Simulation summary

Meep, on r2SCAN gives CuHf3Si3 in C2/m (gap: HSE06) a mask's best-focus shift between two pitches of 6.2 nm and a dense L/S contrast of the mask of 94.8 %.
r2SCAN, without spin-orbit coupling, over all directions predicts that ZnBa2TeO6 in Fm-3m has an effective mass of electrons of 0.25 m₀.
r2SCAN gives Ba3Nb5O15 in P4/mbm an E_form of -3.1 eV per atom.
r2SCAN gives TiPt in P-3m1 a V/N of 16 A^3/atom. As measured, TiPt (Pm-3m) has a volume of 16.26 Å³/atom (diffraction).
r2SCAN+rVV10 gives the (001) surface of AgPtPS2 in Cmc21 (remark: may be polar) a surface energy γ of 1.0 J m-2.
r2SCAN+rVV10 predicts that CdMgGe2P4 in I-4 has a V/N of 22 A^3/atom.
r2SCAN gives AlCo3Lu2 in R-3m a calculated VBM–CBM gap of 0.0 eV.
r2SCAN gives Cu2CdSnTeS3 in Cm a largest eigenvalue of κ_lat (r2SCAN, phonon BTE, T = 300 K) of 4.74 W/mK.
HSEsol predicts that Ca3Ti2O7 in Cmc21 has a calculated lowest direct bandgap of 4.11 eV, a density of 3.93 g/cc and an E_hull (compound itself excluded from the hull) of 7 meV per atom. In experiments on it, the band gap is 3.94 eV (single crystal, 300 K, optical absorption) and the density is 3.75 g/cm³ (annealed at 1200 C).
Boltzmann equation in r2SCAN+rVV10 gives Mg5SeS4 in I4/mmm a Wigner coherence term as a fraction of the total lattice thermal conductivity at 300 K (r2SCAN, Boltzmann transport) of 5.31 %, a r2SCAN Boltzmann-transport lattice thermal conductivity anisotropy (highest/lowest direction) at 300 K of 1.56, a lattice thermal conductivity along the least conductive direction at 300 K (BTE, r2SCAN) of 6.25 W/mK, a mean relative phonon linewidth at 300 K (BTE, r2SCAN) of 1.83 % and an average lattice thermal conductivity at 300 K from the Boltzmann transport equation with r2SCAN of 8.57 W/mK.
HSE06 gives InLuO3 in P6_3cm a calculated VBM–CBM gap of 3.4 eV.
r2SCAN gives Zr2Se in P6_3/mmc a modulus of elasticity in shear of 56 GPa and a Young's modulus of elasticity of 144 GPa.